Calculated properties

| formula | symmetry | system | method | remark | result | lab value |
|---|---|---|---|---|---|---|
| Tl₂Hg₃S₄ | No. 15 | - | RPBE | it relaxed far from the starting structure | lattice parameter a 13.494 Å; b-axis lattice constant 6.715 Å; lattice parameter c 16.983 Å; lattice angle β 112.36 degrees | - |
| hafnium indium carbide MAX phase | - | - | PBEsol | - | formation energy per atom -0.77 eV per atom | - |
| β-iron monoboride | No. 62 | - | PBE0 | - | formation energy per atom -0.16 eV per atom | formation enthalpy -71.13 kJ/mol (298 K) |
| Ba₅Ta₄O₁₅ | No. 164 | at the r2SCAN geometry | QSGW with the vertex | - | calculated smallest direct band-gap energy E_g,dir 5.93 eV | - |
| Sr-122 | No. 139 | - | optB86b-vdW | the same as without the splitting, since it is a metal in optB86b-vdW | ω_max(Γ) with LO-TO splitting 293 1/cm | - |
| fluorite-type strontium chloride | No. 225 | - | B3LYP | - | elastic tensor component C33 67.6 GPa; elastic tensor component C44 8.4 GPa; elastic tensor component C66 8.4 GPa | C44 9.72 GPa |
| chalcopyrite cadmium germanium arsenide | No. 122 | - | OFR2 | - | longitudinal sound velocity 4.29 km/s; transverse sound velocity 2.31 km/s; T_Debye 261 K | longitudinal speed of sound 3.78 km/s, Debye temperature 253 K (single crystal) |
| half-Heusler titanium nickel tin | No. 216 | - | LAK | - | B_0 127 GPa | bulk modulus 124.9 GPa |
| rock-salt YbS | Fm-3m | - | vdW-DF2 | - | calculated E_gap 0.00 eV | optical gap 1.1 eV (optical absorption) |
| KInS₂ | No. 15 | r2SCAN+rVV10 optimized structure | G0W0 from r2SCAN, plus r2SCAN's shift by spin-orbit coupling | - | calculated E_gap 3.90 eV | - |
| chalcopyrite zinc silicon phosphide | No. 122 | - | LAK | - | cell volume per atom 19.4 Å3/atom | - |
| K₂AgVS₄ | No. 70 | - | r2SCAN0 | - | calculated E_gap 3.29 eV | - |
| hexagonal sodium antimonide | - | - | revPBE+D3 | - | cell volume per atom 27.4 Å3/atom | volume 29.48 Å³/atom (diffraction) |
| rhenium tetraboride | No. 194 | - | rev-vdW-DF2 | - | lattice parameter a 2.930 Å; lattice parameter c 10.823 Å | a = 2.93, c = 10.815 Å (hexagonal, puckered boron layers linked by B2 dumbbells, 300 K, synchrotron powder XRD) |
| KYbW2O8 | C2/c | - | revPBE+D3 | - | Yb spin moment 0.84 μ_B | - |
| spinel silver molybdate | - | - | AM05 | - | calculated E_gap 1.94 eV | optical gap 3.38 eV (the highest of five samples, the lowest being 3.30 eV, at an unstated temperature, by diffuse reflectance, on a powder) |
| D022 TaPd₃ | No. 139 | - | PBEsol | - | magnetic moment per atom 0.00 μ_B/atom | - |
| sillenite bismuth silicon oxide | - | at the r2SCAN geometry | PBE0 | - | calculated smallest direct band-gap energy E_g,dir 4.62 eV | - |
| half-Heusler TiNiSb | - | - | HSEsol | - | formation energy per atom -0.65 eV per atom | - |
| La2MgTiO6 | P21/c | - | r2SCANh | - | formation energy per atom -3.60 eV per atom | - |
| γ-tungsten(VI) oxide | - | - | r2SCAN0 | - | cell volume per atom 13.3 Å3/atom | volume 13.22 Å³/atom (diffraction) |
| PdSn₂ | No. 142 | - | PBE | - | cell volume per atom 22.5 Å3/atom | volume 21.37 Å³/atom (diffraction) |
| monoclinic gallium telluride | - | - | PBE+D3 | - | formation energy per atom -0.31 eV per atom | formation enthalpy -78 kJ/mol (298 K, calorimetry) |
| NiSO4·H2O | C2/c | - | HSE06, Reuss's bound, as under hydrostatic pressure | - | B_0 59 GPa | bulk modulus 63.4 GPa (single crystal, single-crystal XRD in a diamond-anvil cell to 2.3 GPa) |
| sodium lutetium sulfide | No. 166 | at the r2SCAN geometry | r2SCAN with independent particles and HSE06's gap, where absorption reaches 1 per μm | by direct transitions alone, 1.06 eV above the indirect gap | calculated opt. band gap 4.34 eV | - |
| yttrium nickel borocarbide | No. 139 | - | HSE06 | - | lattice parameter a 3.544 Å; lattice parameter c 10.163 Å | a = 3.526 Å (298 K) |
| FeOCl | Pmmn | - | r2SCAN+U+rVV10 | - | shear modulus of a randomly oriented polycrystal 28.5 GPa; polycrystalline elastic modulus E 70.3 GPa; polycrystalline Poisson's ratio ν 0.234; elastic tensor component C11 159 GPa; elastic tensor component C12 54.5 GPa; elastic tensor component C13 15.1 GPa | - |
| MAX-phase V₂GeC | - | - | r2SCAN0 | - | cell volume per atom 11.4 Å3/atom | - |
| AgNbO3 | Pbcm | - | PBE | - | formation energy per atom -1.84 eV per atom | - |
| EuGa2Se4 | Fddd | - | vdW-DF2 | - | lattice parameter a 13.334 Å; b-axis lattice constant 22.112 Å; lattice parameter c 22.219 Å | a = 12.736, b = 21.336, c = 21.579 Å (diffraction, on the paper's own axes) |
| cubic perovskite barium iridate | - | - | r2SCAN0 | - | Ir spin moment 0.47 μ_B | - |
| lutetium monosilicide | No. 63 | - | PET-MAD (a learned potential that was trained on r2SCAN), at its own relaxed structure and not DFT's | - | formation energy per atom -0.85 eV per atom | - |